optB88-vdW run on rhombohedral potassium niobium oxide, at p = 4 GPa finished: calculated direct band gap = 2.897 eV
GW (G₀W₀@PBEsol) run on cubic boron arsenide finished: calculated direct band gap = 4.112 eV [lab value: smallest direct gap = 4.12 eV (298 K, ellipsometry)]
optB88-vdW run on ceria (CeO2) (Fm-3m), +2% uniaxial strain along [111] finished: calculated direct band gap = 1.670 eV [lab value: unstrained CeO2 (cubic fluorite, Fm-3m): smallest direct gap = 3.27 eV (powder, UV-vis absorption)]
GFN1-xTB (tight binding) run on gamma-cuprous bromide, at p = 2 GPa finished: calculated direct band gap = 2.223 eV [lab value: CuBr (F-43m) at ambient pressure: band gap = 3.08 eV (direct)]
GW (G₀W₀@PBE) run on PbSb2O6-type calcium metaantimonate finished: calculated direct band gap = 5.185 eV
LDA (VWN) run on KTaO3 (Pm-3m), +1% biaxial strain in the (001) plane finished: calculated direct band gap = 2.624 eV [lab value: unstrained KTaO3 (Pm-3m): smallest direct gap = 4.15 eV (295 K, spectroscopic ellipsometry)]
GGA-PBEsol run on ordered In₀.₅Al₀.₅P (#115) finished: calculated direct band gap = 1.648 eV [lab value: In0.5Al0.5P (zincblende random alloy, F-43m): smallest direct gap = 2.6 eV (film, low-temperature optical absorption)]
GGA-PBEsol run on wurtzite AlN (P63mc), +1.5% uniaxial strain along [11-20], other dimensions held finished: calculated direct band gap = 3.909 eV [lab value: unstrained AlN (2H, P63mc): band gap = 6.05 eV (direct)]
rSCAN run on zinc(II) selenide (ZnSe), uniaxial strain ∥ [001]: -2% finished: calculated direct band gap = 1.826 eV [lab value: unstrained ZnSe (zincblende, F-43m): band gap = 2.67 eV]
r²SCAN run on RbO₃Cl (#160) finished: calculated direct band gap = 5.734 eV
GW (G₀W₀@PBEsol) run on Al₃PSb₂ (#119) finished: calculated direct band gap = 1.450 eV
WC run on rock-salt CaO (Fm-3m), on the lattice of CdO finished: calculated direct band gap = 3.885 eV [lab value: unstrained CaO (NaCl structure, Fm-3m): smallest direct gap = 6.88 eV (2 K, at X)]
MS2 run on ordered Sc₀.₅In₀.₅N (#156) finished: calculated direct band gap = 1.475 eV
HSE03 run on silicon diselenide (SiSe₂) (#122) finished: calculated direct band gap = 3.079 eV
HSE run on zincblende silicon carbide finished: calculated direct band gap = 5.753 eV [lab value: smallest direct gap = 6.0 eV (cubic, 300 K)]
HSE06@PBE run on ordered In₀.₅Ga₀.₅N (#156), under biaxial strain of -1.2% in the (0001) plane finished: calculated direct band gap = 1.374 eV [lab value: In0.5Ga0.5N (alloy, wurtzite, P63mc): band gap = 1.75 eV (film, 295 K, optical absorption)]